ZrVS2Se2 (Pm, #6) by vdW-DF2 => electronic density of states near the Fermi level (within about 0.2 eV) 0.465 states/eV per atom, spin polarization near the Fermi level 80.37 %, maximum site-projected spin moment 1.294 μB
KLiTaNbO6 (C2, #5) by SevenNet-l3i5 (machine-learned potential) => max. Γ phonon freq. (computed cell) 730.5 cm^-1
VMn (Pm-3m, #221), (110) slab, film 15.9 angstroms in thickness by LDA (remark: doubtful) => surface energy per unit area 3.61 J/m²
W2CoPtP2 (Pmn21, #31) by PBEsol => theoretical energy band gap 0.00 eV
α-PbO (P4/nmm), sheet, 1 layer by PW91 => theoretical direct band gap 2.645 eV [experiment: bulk PbO (P4/nmm): smallest direct gap = 2.84 eV (300 K, optical absorption)]
In2PSb (P3m1) by PET-MAD-S 1.6 (machine-learned potential) => atomic volume 30.1 A^3/atom
lithium borocarbide (LiBC) (P63/mmc, #194), neutral B-on-C antisite defect, 54-atom supercell, referenced to the pure elements by MACE-MPA-0 (machine-learned potential) => formation energy E_f 1.47 eV
CrVSe2Te2 (P-6m2, #187), neutral Te-on-Cr antisite defect, 24-atom supercell, referenced to the pure elements by MACE-MPA-0 (machine-learned potential) (remark: doubtful: it includes the strain energy of another functional's geometry) => formation energy E_f 2.79 eV
Mo2SiGe (P21, #4), (100) slab, film 14.8 angstroms in thickness by PBEsol (remark: doubtful: it includes the strain energy of another functional's geometry) => surface energy per unit area 2.02 J/m²
face-centered cubic palladium, (111) slab, film 11.2 angstroms in thickness by PBEsol => average nearest-neighbour interatomic distance 2.739 Å, separation of the film's two opposite outermost atomic planes 8.947 Å, shortest nearest-neighbor distance 2.735 Å
CSi7 (R3), P substituting for Si (site 3 of 3), 1 in 28 by WC (remark: doubtful: it includes the strain energy of another functional's geometry) => energy of substitution 0.19 eV
NaLiTaNbO6 (R3, #146) by LDA (remark: doubtful) => electron effective mass m* 1.05 m₀